Simulation summary

Task: estimate the HSE06 hybrid DFT result for BaCaMg2In2 (space group P-3m1).
Answer: V/N 31 A^3/atom

Task: estimate the r2SCAN meta-GGA result for Mg2Cd2Zn2Te5S (space group C2).
Answer: V/N 30 A^3/atom

Task: estimate the r2SCAN-L result for GaAl₃P₃Sb (space group Cm, no. 8) (-2% uniaxial deformation along [010]).
Answer: V/N 22 A^3/atom

Q: What does r2SCAN meta-GGA give for CaLu₂O₄ (space group Cmcm, no. 63)?
A: The V/N is 13 A^3/atom.
In experiments on CaLu2O4 (Pnma), the volume is 13.29 Å³/atom (diffraction).

Task: estimate the DFT (PBEsol) result for PdAl (space group P2₁3, no. 198) ((001) plane strained biaxially by +2%).
Answer: V/N 15 A^3/atom

Task: estimate the DFT (PBEsol) result for Ta₂GeSi₃ (space group P4/nmm, no. 129).
Answer: V/N 15 A^3/atom

Task: estimate the r2SCAN meta-GGA result for GaAlP2 (space group R3m).
Answer: V/N 20 A^3/atom

Task: estimate the MACE-MPA-0 (machine-learned potential) result for BeZnTe₂ (space group R3m, no. 160).
Answer: V/N 26 A^3/atom

Q: What does WC give for CsLuSTe (space group R3m, no. 160)?
A: The V/N is 31 A^3/atom.

Q: What does DFT (PBEsol) give for BaScO2F (space group P4/mmm)?
A: The V/N is 14 A^3/atom.

Q: What does HSEsol give for BaCaAu₄Si₄ (space group Cmmm, no. 65)?
A: The V/N is 20 A^3/atom.

Task: estimate the DFT-LDA result for α-stannous sulfide (-2.25% uniaxial deformation along [010]) (remark: doubtful: it relaxed to a cell whose proportions differ from the given one's by over 8%).
Answer: V/N 23 A^3/atom
Experimentally, unstrained SnS (Pnma) has a volume of 24.31 Å³/atom (diffraction).

Q: What does GFN1-xTB (tight binding) give for In₅P₂As₂Sb (space group Cm, no. 8) (+1.6% uniaxial deformation along [100])?
A: The V/N is 29 A^3/atom.

Task: estimate the HSE12s result for Sr4GeS5 (space group I4).
Answer: V/N 26 A^3/atom

Task: estimate the r2SCAN meta-GGA result for Ni8B3C (space group P422).
Answer: V/N 9 A^3/atom

Task: estimate the DFT (PBEsol) result for Mg₂Ga₃AlO₈ (space group R3m, no. 160).
Answer: V/N 10 A^3/atom